Computed values

Crystal & Symmetry & System & Functional & Remark & Result & lab value \\
\hline
ordered AgInSe0.5S1.5 & C2 & under biaxial strain of +1.5% in the (001) plane & GW (G0W0@PBE) & - & calculated band gap 0.98 eV & - \\
ordered TlInBr2.5Cl0.5 & P1 & - & PET-OMAD-S (machine-learned potential) & - & formation energy from the elements -0.90 eV per atom & - \\
InCsH4 & F-43m & - & r2SCAN & - & density ρ 3.023 g/cm³; average nearest-neighbor distance 2.038 angstrom; cell length a 8.209 angstrom; average distance from the In site to its 4 nearest neighbors 1.765 angstrom & - \\
In3GaSb4 & Pmm2 & - & r2SCAN & doubtful: the gap is so narrow that the bands may be crossed or inverted & calculated band gap 0.02 eV & - \\
CoNaF6 & R-3 & - & CHGNet 0.3.0 (machine-learned potential) & - & min. optical phonon freq. at Γ (imag. as negative) 42.86 cm-1 & - \\
Ga3RuLi2 & R-3m & - & r2SCAN+SOC & - & average DOS within approximately ±0.4 eV of the Fermi level 0.303 states/eV per atom & - \\
BaRh2Cu3 & P6/mmm & - & HSE06 & - & formation energy from the elements -0.04 eV per atom & - \\
SnAg2STe2 & Cmc21 & - & HISS & - & atomic volume 30.1 Å^3/atom & - \\
CuNiSb2 & P-3m1 & under biaxial strain of -2% in the (11-20) plane & r2SCAN & - & out-of-plane strain normal to (11-20) 1.797 % & - \\
ordered HfS1.5Te0.5 & P3m1 & - & vdW-DF-C09 & - & min. optical phonon freq. at Γ (imag. as negative) 29.40 cm-1 & - \\
ordered In0.25Ga0.75Sb0.25As0.75 & Pm & - & PET-OMat-S (machine-learned potential) & - & Debye temperature from elastic constants 259.0 K & - \\
MnCd2S3 & P63mc & under biaxial strain of +3% in the (11-20) plane & HSE06 & not the ground state & calculated band gap 1.74 eV & - \\
PtTe & R-3m & +1.2% uniaxial strain along [1-100] & N12-SX & - & calculated band gap 0.00 eV & unstrained PtTe (R-3m): band gap 0 eV (a metal, no gap) \\
WMn2Si & Ama2 & - & r2SCAN & - & atomic volume 12.1 Å^3/atom & - \\
ordered In0.25Ga0.75P0.75Sb0.25 & P3m1 & - & PET-MAD-S 1.6 (machine-learned potential) & - & G_Hill 36.98 GPa; aggregate Young's modulus Y (VRH) 93.45 GPa; stiffness matrix element C11 115.6 GPa; stiffness matrix element C12 45.09 GPa; stiffness matrix element C13 30.84 GPa; stiffness matrix element C33 149.3 GPa & - \\
LaInSi2 & P-3m1 & -1.5% biaxial strain in the (11-20) plane & r2SCAN & - & atomic volume 23.4 Å^3/atom & - \\
Sc2SbSe & P4/mmm & using the Sc2AsSe cell parameters & HSE06 & - & average DOS within approximately ±0.2 eV of the Fermi level 0.275 states/eV per atom; avg. Fermi velocity vF 8.533 10⁵ m/s & - \\
AlSc2N3 & P-3m1 & under biaxial strain of -1% in the (0001) plane & r2SCAN & - & elastic strain energy 3.891 meV atom⁻¹; average of the two in-plane principal stresses (tension taken as positive) -5.731 GPa & - \\
Mg2PN3 & Cmc21 & under biaxial strain of +2% in the (100) plane & DD-RSH-CAM & - & calculated band gap 5.81 eV & unstrained Mg2PN3 (Cmc21): optical gap 5.0 eV (at an unstated temperature, by diffuse reflectance spectroscopy) \\
BaCuIn & P-6m2 & - & r2SCAN+rVV10 & - & atomic volume 29.5 Å^3/atom & - \\
ordered LiCl0.5I0.5 & I-42d & under biaxial strain of -1.5% in the (001) plane & r2SCAN & - & min. optical phonon freq. at Γ (imag. as negative) 58.05 cm-1; average ε∞ 2.825; directionally averaged long-wavelength refractive index 1.681; birefringence (ne − no) 0.010 & - \\
BiSbIn2S6 & Pm & - & PET-OMat-S (machine-learned potential) & - & G_Hill 17.85 GPa; aggregate Young's modulus Y (VRH) 45.09 GPa; ω_max(Γ) of the simulation cell 284.1 cm-1; ν_VRH 0.263; longitudinal sound velocity vl (polycrystalline) 3.399 km s⁻¹; transverse elastic wave velocity in the polycrystal 1.927 km s⁻¹ & - \\
SbBiTeSe2 & Cm & - & LDA & - & min. optical phonon freq. at Γ (imag. as negative) 38.39 cm-1 & - \\
Sn2CdPb2S5 & R-3m & under biaxial strain of -1.5% in the (0001) plane & r2SCAN+rVV10 & - & atomic volume 23.8 Å^3/atom & - \\